Simulation summary

cubic AlIn₃P₄ (P4̄3m, #215) by GW (G0W0 from PBEsol) → computed electronic band gap 1.8 eV [measured: AlIn3P4 (alloy, P63mc): band gap = 2.05 eV (nanostructure, 300 K, cathodoluminescence)]